Compound  Space group  System  Method  Remark  Result  observed
WRuGe2  Fm-3m  -  PET-MAD-S 1.6 (machine-learned potential)  -  polycrystalline P-wave velocity 4.802 km s⁻¹; polycrystalline transverse sound velocity 2.345 km s⁻¹; Debye characteristic temperature from elastic data 322.8 K  -
rhombohedral RbLaO2  R-3m  -  PET-OMAD-S (machine-learned potential)  -  atomic volume 19 Å3/atom  volume = 19.82 Å³/atom (diffraction)
trigonal SrMg2N2  P-3m1  -0.8% biaxial strain in the (0001) plane  r2SCAN  doubtful  electron band mass 0.53 m₀  -
rock-salt yttrium monosulfide  -  -1% uniaxial strain along [110]  PET-OMat-S (machine-learned potential)  -  strain energy 0.204 meV atom⁻¹; applied uniaxial stress (σ > 0 for tension) -0.315 GPa  -